We ran SevenNet-l3i5 (machine-learned potential) on ε-Cu3Sn in Pmmn (+1.6% biaxial strain in the (001) plane) and found that its lowest optical phonon at the zone centre (negative if imaginary) is 69.56 cm⁻¹.
We ran optB88-vdW on rhombohedral Cd₂Hg₃Te₅ (cadmium mercury telluride) in No. 160 (-3% biaxial strain in the (0001) plane) and found that its volume is 35.8 Å³/atom.
We ran SevenNet-l3i5 (machine-learned potential) on hexagonal intermetallic Hf₃In₃Al₂ in No. 189 (remark: doubtful: it relaxed to a cell whose proportions differ from the given one's by over 8%) and found that its shear modulus (Hill average) is 23.87 GPa, its Young's modulus (Hill average) is 65.88 GPa, its elastic constant C11 is 120.1 GPa, its elastic constant C12 is 64.51 GPa, its elastic constant C13 is 88.56 GPa and its elastic constant C33 is 100.2 GPa.
When monoclinic Li₂Mg₂InGaO₆ in No. 5 is calculated with HSE06+BSE, the refractive index at 589 nm with excitons is 2.004.
When Zn2GaAl3O8 in R-3m is calculated with PET-MAD-S 1.6 (machine-learned potential) (remark: without LO-TO splitting), the top optical phonon is 741 cm-1.
We ran rMS-RPBEl on tetragonal Au₂InGaSe₄ (gold indium gallium selenide) in No. 121 and found that its energy of formation is -0.21 eV/atom.
We ran SevenNet-l3i5 (machine-learned potential) on Gd2S3-type Sc2O3 in Pnma and found that its volume is 10.7 Å³/atom. Measurements on Sc2O3 (Ia-3) find a volume of 11.96 Å³/atom (diffraction).
We ran GGA-PBEsol on Au2Ag3 in C2/m and found that its bulk modulus is 140 GPa.
When cubic Mg₃HgTe₄ (magnesium mercury telluride) in No. 215 (+3% uniaxial strain along [001]) is calculated with GGA-PBEsol, the lowest optical phonon at the zone centre (negative if imaginary) is 30.78 cm⁻¹.
We ran HSE on tetragonal intermetallic W₅NbAl₂ in No. 115 and found that its volume is 15.5 Å³/atom.
We ran SevenNet-l3i5 (machine-learned potential) on W2VC2Si in Cm (remark: without LO-TO splitting) and found that its top optical phonon is 614 cm-1.
When cubic intermetallic HfFe₅ in No. 216 (+2.4% uniaxial strain along [110]) is calculated with PET-OMat-S (machine-learned potential), the lowest optical phonon at the zone centre (negative if imaginary) is 133.8 cm⁻¹.